First-principles data

## rhombohedral GaNaSe2 in #166, in the unit cell of InGaSe2
MS2 results
calculated band gap: 0.68 eV

## orthorhombic Ga2BN2P in #44, +2% uniaxial deformation along [001]
HSE06 results
calculated lowest direct band-gap energy E_dir: 2.309 eV

## monoclinic VP4 (vanadium tetraphosphide) in #12
r2SCAN results
atomic volume: 15.6 A^3/atom

## trigonal In2AuNi in #164
PBEsol results
lowest Γ-point phonon frequency excluding acoustic modes (imaginary reported as negative): 105.9 cm^-1

## trigonal MoHf2C3 in #164
PET-OMat-S (machine-learned potential) results
elastic stiffness constant C44: 202.1 GPa
Poisson's ratio (Voigt–Reuss–Hill average): 0.223
longitudinal sound velocity vl (polycrystalline): 6.643 km/s
transverse sound velocity vt of the polycrystalline aggregate: 3.968 km/s
elastic-constant Debye temperature TD: 576.2 K

## Mg2ZrS3O in Cm
r2SCAN results
remark: doubtful: the cell and its end members may not have kept one structure
E_mix (ref. Mg2ZrO4 and Mg2ZrS4, both C2/m): 72.75 meV atom⁻¹

## rhombohedral Pb5S2Se2Te in #160, +1% uniaxial deformation along [0001]
HSE06 results
calculated band gap: 0.78 eV

## Sc2Au2CuAg in I4/mmm
BEEF-vdW results
atomic volume: 18.4 A^3/atom

## rhombohedral ZnCd3CaTe5 in #160
PBEsol results
formation energy from the elements: -0.54 eV/atom

## orthorhombic HgCd2Mg2Te5 in #44, under biaxial strain of +1.6% in the (100) plane, other dimensions fixed
PBEsol results
calculated lowest direct band-gap energy E_dir: 0.827 eV

## NaAlSe2 in I-42d
PBEsol results
atomic volume: 25.8 A^3/atom
observed: NaAlSe2 (C2/c): volume 24.88 Å³/atom (diffraction)

## La2PtCuP2 in P-6m2
SevenNet-l3i5 (machine-learned potential) results
atomic volume: 20.8 A^3/atom